DFT results

hexagonal In3Sb2Te in P63/mmc by PET-MAD-S 1.6 (machine-learned potential) => average volume per atom 28.8 Å3/atom
monoclinic CdClI in P21/m, +3.6% uniaxial strain along [001] by LDA (remark: doubtful: it relaxed to a cell whose proportions differ from the given one's by over 8%) => average volume per atom 27.8 Å3/atom
rhombohedral AgVF6 in R-3 by LDA => average volume per atom 12.5 Å3/atom
In2Ga2BAs5 in Imm2, Imm2 order with 20% unlike pairs by r2SCAN => average volume per atom 22.9 Å3/atom
L10 PtFe in P4/mmm, -0.8% biaxial strain in the (001) plane by PET-OMat-S (machine-learned potential) (remark: not the ground state) => average volume per atom 12.9 Å3/atom [experiment: unstrained PtFe (P4/mmm): volume 13.70 Å³/atom (diffraction)]
SrCuCrS3 in P21/m, spins parallel by LDA => average volume per atom 17.5 Å3/atom
tetragonal Y2ZrIr3 in P4/mmm by LDA => average volume per atom 18.3 Å3/atom
alpha-B in R-3m by PBEsol => average volume per atom 7.1 Å3/atom [experiment: volume 7.32 Å³/atom (diffraction)]